Calculated properties

GaB2N2P (P3m1) (in the AlB2N2P lattice) was studied in HSE06, where its calculated band-gap energy equals 1.42 eV.
BaPbZr2O6 (barium lead zirconium oxide) (Amm2) (9 GPa) was studied in HSE06@PBE, where its calculated band-gap energy equals 5.28 eV.
Within PBE+D3(BJ)-ATM, SnZrO3 (R3m) (-0.5% biaxial strain in the (0001) plane) is found to have a calculated band-gap energy of 2.78 eV.
Within LAK, ordered MoS0.5SeTe0.5 (P21/m) (ε_biax = +1.2% in the (001) plane) is found to have a calculated band-gap energy of 0.87 eV.
La3CeO4 (Amm2) (at 15 GPa) was studied in PBE+D3(BJ)+U, where its calculated band-gap energy equals 0.00 eV.
CdZnIn4O8 (F-43m) (at 20 GPa) was studied in HSE06@PBE, where its calculated band-gap energy equals 3.09 eV.
Pt3S2Se4 (Cm) was studied in GFN1-xTB (tight binding) (remark: doubtful: it relaxed to a cell whose proportions differ from the given one's by over 8%), where its calculated band-gap energy equals 0.00 eV.
Within PBE0@PBE, GaAl5As6 (gallium aluminum arsenide) (Pmm2) (ε_[010] = +1%, uniaxial) is found to have a calculated band-gap energy of 2.63 eV.
ordered Sn1.5Ge0.5SiN4 (Pm) was studied in HSE06@PBE, where its calculated band-gap energy equals 2.44 eV.
3C-SiC (F-43m) (-1.5% uniaxial strain along [110]) was studied in GW (G₀W₀@PBE), where its calculated band-gap energy equals 2.08 eV. In the lab, unstrained SiC (F-43m) shows a band gap of 2.3 eV.
Within GW (G₀W₀@PBE), α-lithium gallate (R-3m) (ε_[0001] = -0.5%, uniaxial) is found to have a calculated band-gap energy of 6.13 eV. As measured, unstrained LiGaO2 (orthorhombic, Pna21) has a band gap of 5.6 eV.
Within SCAN, LaFeO3 (lanthanum ferrite) (R-3c) (12 GPa) is found to have a calculated band-gap energy of 0.00 eV.